Computed values

We ran PET-MAD-S 1.6 (machine-learned potential) on the (11-20) surface of TaMoCN in P-6m2 (4.4 Å film) and found that its γ_surf is 2.94 J/m². We ran r2SCAN on a cadmium substitutional on aluminum (next to 12 Al) in Al₃Cu in P4/mmm, tetragonal (1/24 substitution) and found that its lattice parameter a is 2.787 Å, its c-axis length is 7.624 Å, its average distance from the impurity site to the 12 nearest atoms is 2.901 Å and its volumetric strain based on volume per atom is 1.480 %. When a sulfur substitutional on phosphorus (next to 3 Ta and 3 W) in MoWTaP₃ in P3m1, trigonal (1/12 substitution) is calculated with SevenNet-l3i5 (machine-learned potential), the substitution energy is 0.57 eV. When ZnO(1 1 0) in F-43m, cubic (11.3 Å thick layer) is calculated with r2SCAN, the ⟨dNN⟩ is 1.934 Å, the film thickness (nucleus to nucleus) is 9.673 Å and the smallest interatomic separation is 1.857 Å. When eta-AuSn4 in Ccce is calculated with PBE, the atomic volume is 26.2 Å^3/atom. In experiments on AuSn4 (Aea2), the volume is 24.84 Å³/atom (diffraction). We ran rev-vdW-DF2 on a tungsten substitutional on niobium in NbYSe₄ in P2/m, monoclinic (1/4 substitution) and found that its DOS within ~0.4 eV of EF is 0.316 states/eV per atom. We ran PET-OMAD-S+D3(BJ) (machine-learned potential) on ordered BeBr₁.₅Cl₀.₅ in Cm, monoclinic and found that its Voigt–Reuss–Hill shear modulus is 7.73 GPa, its Young's modulus E in the Hill approximation is 19.32 GPa, its Γ-point frequency of the computational cell's topmost phonon branch is 635.3 1/cm, its mixing energy relative to BeCl₂ and BeBr₂ in the Ibam structure is 2.077 meV/atom and its Poisson's ratio (Voigt–Reuss–Hill average) is 0.249. When Ga₄In₃AlAs₈ in P3m1, trigonal is calculated with PET-MAD-S 1.6 (machine-learned potential), the Voigt–Reuss–Hill shear modulus is 33.79 GPa, the Young's modulus E in the Hill approximation is 85.40 GPa, the elastic stiffness c11 is 107.7 GPa, the elastic stiffness c12 is 41.49 GPa, the elastic stiffness c13 is 27.66 GPa and the elastic stiffness c33 is 133.7 GPa.